- Na2Fe5Bi in Cmcm: GGA-PBE volume 17.7 Å³/atom
- ordered PbHf0.5Ti0.5O3 in P4mm, +0.75% biaxial strain in the (100) plane: GGA-PBE volume 14.0 Å³/atom
- RhCo4 in R-3m: PET-OMat-S (machine-learned potential) volume 11.7 Å³/atom
- WMoRuCo in Pmmm: PET-OMat-S (machine-learned potential) volume 14.0 Å³/atom
- KBiS2 in R-3m: PET-MAD-S 1.6+D3(BJ) (machine-learned potential) volume 26.8 Å³/atom [experiment: volume = 27.18 Å³/atom (293 K, diffraction)]
- Hf2TiN3 in P-3m1: PET-OMAD-S (machine-learned potential) volume 10.7 Å³/atom
- HfSn3O8 in P-4m2: GGA-PBE volume 11.8 Å³/atom
- In4P3As in Cm, +1.5% biaxial strain in the (001) plane: r²SCAN volume 26.8 Å³/atom
- Zr3Ge3N8 in R3, +2.4% biaxial strain in the (0001) plane: SevenNet-l3i5 (machine-learned potential) (remark: doubtful: it relaxed to a cell whose proportions differ from the given one's by over 8%) volume 13.4 Å³/atom
- Li2VCrO4 in C2/m, -1.5% uniaxial strain along [001]: PET-OMat-S (machine-learned potential) volume 9.3 Å³/atom
- CuPt-ordered Ga2PAs in R3m, +1.5% uniaxial strain along [0001]: GGA-PBE volume 22.5 Å³/atom
- rutile MnF2 in P42/mnm: GGA-PBE volume 13.6 Å³/atom [experiment: volume = 13.11 Å³/atom (diffraction)]